First-principles data

With DFT-PBEsol, we obtain for CdGaAlSSe3 [P1] (-2% biaxial strain in the (001) plane) an average volume per atom of 24.1 Å³ per atom.

With rigid-ion Morse (force field), we obtain for lime (CaO) (+3% uniaxial strain along [110]) an average volume per atom of 13.8 Å³ per atom. When unstrained CaO (Fm-3m) is measured, the volume is 13.91 Å³/atom (diffraction).

Calculations on HfPtAl [P6$_{3}$/mmc] with DFT-PBEsol yield an average volume per atom of 16.6 Å³ per atom.

Calculations on BaAgGa [P4/nmm] with HSEsol yield an average volume per atom of 28.3 Å³ per atom.

With DFT-r2SCAN, we obtain for CaMgS$_{2}$ [R-3m] an average volume per atom of 20.2 Å³ per atom.

Calculations on Hg$_{4}$Se$_{3}$Te [Cm] with DFT-PBEsol yield an average volume per atom of 30.2 Å³ per atom.

With MACE-MPA-0 (machine-learned potential), we obtain for rutile VO$_{2}$ [P4$_{2}$/mnm] (at 4.5 GPa) an average volume per atom of 10.1 Å³ per atom. Measurements on VO2 (P42/mnm) at ambient pressure find a volume of 9.77 Å³/atom (diffraction).

Calculations on NiAs-type TiS (-2.4% biaxial strain in the (10-10) plane) with DFT (LDA) yield an average volume per atom of 13.7 Å³ per atom. In experiments on unstrained TiS (P63/mmc), the volume is 15.18 Å³/atom (diffraction).

Calculations on SrCaO2 [P-4m2] with rigid-ion Morse (force field) yield an average volume per atom of 20.7 Å³ per atom.

With DFT-r2SCAN, we obtain for SrPtO$_{3}$ [Cmcm] an average volume per atom of 12.5 Å³ per atom.

With DFT-r2SCAN, we obtain for Cs$_{2}$LiTlCl$_{6}$ [Fm-3m] an average volume per atom of 28.5 Å³ per atom.

Calculations on WPt$_{3}$Zn$_{2}$ [P4/mmm] with DFT-PBEsol yield an average volume per atom of 14.4 Å³ per atom.

With PET-OMAD-S (machine-learned potential), we obtain for Hg$_{2}$SnSiAs$_{4}$ [I-4] an average volume per atom of 25.9 Å³ per atom.

Calculations on Al$_{4}$GaNAs$_{4}$ [I-4] with GFN1-xTB (tight binding) yield an average volume per atom of 19.4 Å³ per atom.

Calculations on CsLaS$_{2}$O$_{8}$ [P-3m1] with DFT (LDA) yield an average volume per atom of 18.4 Å³ per atom. Measurements on CsLaS2O8 (P21/c) find a volume of 15.53 Å³/atom (diffraction).

With DFT-r2SCAN, we obtain for Ba$_{2}$Mg$_{3}$Al [R-3m] an average volume per atom of 31.6 Å³ per atom. Experimentally, Ba2Mg3Al (P63/mmc) has a volume of 29.41 Å³/atom (293 K, diffraction).

Calculations on HfZrTiS6 [R3] with r2SCAN+D3(BJ) yield an average volume per atom of 21.4 Å³ per atom.

With PET-OMAD-S (machine-learned potential), we obtain for HgZn$_{4}$SSe$_{4}$ [R3m] an average volume per atom of 22.9 Å³ per atom.

With SCAN+rVV10, we obtain for Hf$_{3}$IrAl$_{3}$Si$_{2}$ [P-62m] an average volume per atom of 16.2 Å³ per atom.

Calculations on HgSnAs2 [I-42d] with MACE-MPA-0 (machine-learned potential) yield an average volume per atom of 29.6 Å³ per atom.

Calculations on Zr$_{4}$B$_{2}$SbS [P-6m2] with SevenNet-0 (machine-learned potential) yield an average volume per atom of 17.7 Å³ per atom.

With DFT-HSE06, we obtain for Sr2CoCu [R3m] (remark: doubtful) an average volume per atom of 32.7 Å³ per atom.

With SevenNet-0 (machine-learned potential), we obtain for AuIn3Sb2Te2 [P-4m2] an average volume per atom of 35.8 Å³ per atom.

With BEEF-vdW, we obtain for CsCl-type LaAg an average volume per atom of 28.7 Å³ per atom. Measurements on it find a volume of 26.58 Å³/atom (diffraction).

With DFT (LDA), we obtain for scheelite-type BaWO$_{4}$ (started as C2/c) an average volume per atom of 15.9 Å³ per atom.

Calculations on La$_{2}$Ge$_{2}$S [R-3m] with GAM yield an average volume per atom of 25.6 Å³ per atom.

Calculations on NbCoSi [F-43m] (+3% uniaxial strain along [111]) with BEEF-vdW yield an average volume per atom of 15.1 Å³ per atom.

With DFT (LDA), we obtain for GaAlN$_{2}$ [R-3m] (+2.25% uniaxial strain along [0001]) an average volume per atom of 8.9 Å³ per atom.

With rVV10, we obtain for Ti2PdTe3Se3 [R3] an average volume per atom of 25.5 Å³ per atom.

Calculations on CsLiAu$_{2}$F$_{8}$ [Imm2] with DFT-PBEsol yield an average volume per atom of 18.0 Å³ per atom.

With DFT (LDA), we obtain for MgRh$_{2}$NiC [P4/mmm] an average volume per atom of 12.0 Å³ per atom.

Calculations on TaPd$_{5}$ [C2/m] with MACE-MPA-0 (machine-learned potential) yield an average volume per atom of 15.5 Å³ per atom.